{"compound": "Zr4NbN5", "space_group": "R-3m", "method": "PET-OMAD-S (machine-learned potential)", "energy of formation [eV per atom]": -1.81}
{"compound": "ScNbP2Cl2", "space_group": "P-6m2, No. 187", "method": "MS2", "density of states within about 0.2 eV of the Fermi level [states/eV per atom]": 0.560}
{"compound": "ordered In0.8Al0.2P0.2As0.8", "space_group": "I4mm, No. 107", "method": "DFT-PBE", "density [g/cm³]": 5.949, "mean distance to the nearest neighbour [Å]": 2.699, "lattice constant a [Å]": 3.940, "lattice constant c [Å]": 29.38, "mean distance from the Al site to its 6 nearest neighbours [Å]": 2.698}
{"compound": "GaAlAsSb", "space_group": "P3m1", "system": "+1% uniaxial strain along [1-100]", "method": "DFT-PBE", "volume [Å³ per atom]": 26.9}
{"compound": "HfSe2", "space_group": "Pa-3", "method": "rev-vdW-DF2", "shear modulus (Hill average) [GPa]": 34.64, "Young's modulus (Hill average) [GPa]": 92.29, "energy relative to the octahedral (1T) structure [meV/atom]": 318.0, "Poisson's ratio (Hill average)": 0.332, "longitudinal speed of sound in a polycrystal [km/s]": 4.182, "transverse speed of sound in a polycrystal [km/s]": 2.096}
{"compound": "trigonal GST-147", "system": "+0.5% uniaxial strain along [0001]", "measured": "GeSb4Te7 (amorphous): optical gap = 0.5 eV (film, optical transmission)", "method": "HSE06@PBE", "remark": "doubtful: the step to a band edge, which was taken from another method's bands, may not hold here", "computed band gap [eV]": 0.30}
{"compound": "ordered In0.75Ga0.25Sb", "space_group": "Amm2, No. 38", "method": "DFT-PBEsol", "volume [Å³ per atom]": 33.1}
{"compound": "antifluorite lithium sulfide", "system": "+3.6% biaxial strain in the (110) plane", "method": "PBE0@PBE", "computed band gap [eV]": 4.89}
{"compound": "ordered PdIn0.5Al1.5", "space_group": "Fmm2, No. 42", "method": "DFT-PBEsol", "longest distance from Pd to its first shell of neighbours [Å]": 2.764}
{"compound": "InN", "space_group": "F-43m", "system": "at 4.5 GPa", "measured": "InN (zincblende, F-43m) at ambient pressure: band gap = 0.61 eV (direct)", "method": "hybrid DFT (HSE06)", "computed band gap [eV]": 0.53}
{"compound": "ordered Hf0.25Zr0.75Se2", "space_group": "P-43m, No. 215", "system": "at 0.5 GPa", "method": "GFN1-xTB (tight binding)", "volume [Å³ per atom]": 23.5}
{"compound": "SiGe", "space_group": "R-3m", "system": "+2% biaxial strain in the (10-10) plane", "measured": "Si0.5Ge0.5 (diamond-type random alloy, Fd-3m): highest zone-centre phonon = 490 cm⁻¹ (film, 300 K, Raman scattering)", "method": "GFN1-xTB (tight binding)", "remark": "without LO-TO splitting", "top optical phonon [cm⁻¹]": 421}
{"compound": "AuZn2", "space_group": "I4/mmm, No. 139", "system": "+2.25% uniaxial strain along [110]", "method": "vdW-DF-cx", "density of states within about 0.2 eV of the Fermi level [states/eV per atom]": 0.240, "mean Fermi velocity [10⁵ m/s]": 12.11}
{"compound": "Ni2CuSn", "space_group": "Pmm2", "method": "vdW-DF-cx", "computed band gap [eV]": 0.00}
{"compound": "ordered InP0.8As0.2", "space_group": "Imm2, No. 44", "system": "+1.5% uniaxial strain along [010]", "method": "DFT-PBE", "lattice constant a [Å]": 4.247, "lattice constant b [Å]": 21.55, "lattice constant c [Å]": 5.952, "density [g/cm³]": 4.712, "mean distance to the nearest neighbour [Å]": 2.596, "shortest distance from P to its first shell of neighbours [Å]": 2.588}
{"compound": "double perovskite cesium sodium indium chloride", "system": "+1.6% biaxial strain in the (001) plane", "measured": "unstrained Cs2NaInCl6 (Fm-3m): optical gap = 4.9 eV (powder, UV-vis absorption)", "method": "HSE06@PBE", "computed band gap [eV]": 4.51}